When NiO (rocksalt, Fm-3m) is measured, the hole mass is 6 m_e. At the PBEsol+U level, NiO (R-3m) (remark: doubtful) shows a harmonic average of the effective mass of holes over crystal directions of 0.908 m_0.

According to PBE+D4, In$_3$P$_2$Sb (P3m1) has a modulus of rigidity (Hill average) of 24.34 GPa, a VRH-averaged elastic modulus E of 63.50 GPa, an elastic tensor component C$_{11}$ of 90.87 GPa, an elastic tensor component C$_{12}$ of 38.12 GPa, an elastic tensor component C$_{13}$ of 31.69 GPa and an elastic tensor component C$_{33}$ of 102.0 GPa.

Experiment gives unstrained GeTe (R3m) an optical gap of 0.5 eV. According to HSE, alpha-GeTe (-2.4% (0001) biaxial strain) has a computed bandgap of 0.22 eV.

According to LDA, orthorhombic HfCaO$_3$ (Pnma) has a harmonic average of the effective mass of holes over crystal directions of 0.807 m_0.

According to PET-OMAD-S (machine-learned potential), NbAs (I41md) has a modulus of rigidity (Hill average) of 75.11 GPa, a VRH-averaged elastic modulus E of 194.0 GPa, an elastic tensor component C$_{11}$ of 242.4 GPa, an elastic tensor component C$_{12}$ of 147.4 GPa, an elastic tensor component C$_{13}$ of 109.9 GPa and an elastic tensor component C$_{33}$ of 195.8 GPa.

According to GGA-PBEsol, Ru$_2$B$_3$ (P6$_3$/mmc) (+1% (0001) biaxial strain) has a wavenumber of the lowest-lying optical phonon at the Brillouin zone centre (negative if imaginary) of 121.8 cm⁻¹.

Experimentally, ZnMgO2 (alloy, P63mc) has a band gap of 4.5 eV (film). According to r²SCAN, ZnMgO$_2$ (C2/m) (+2% uniaxial deformation along [010]) has a computed lowest direct bandgap of 2.633 eV.

According to HSE06@PBE, Cs4SeS4 (P-43m) (+4.5% biaxial strain in the (111) plane, other dimensions held) has a computed bandgap of 1.98 eV.

According to LDA, WMo3S8 (Pmm2) (remark: doubtful: it includes the strain energy of another functional's geometry) has an E$_{form}$ of -1.07 eV per atom.

At the AM05 level, Ge$_2$SeTe (P4/mmm) (pressure: 0.5 GPa) shows a wavenumber of the lowest-lying optical phonon at the Brillouin zone centre (negative if imaginary) of -102.8 cm⁻¹.

According to GGA-PBEsol, SiGe5N8 (Pm) (remark: doubtful) has an E$_{form}$ of -0.30 eV per atom.

According to PET-OMat-S (machine-learned potential), Re$_2$CaBaH$_{18}$ (P$\bar{3}$m1) (+3.6% uniaxial deformation along [0001]) has an average volume per atom of 9.7 Å³/atom.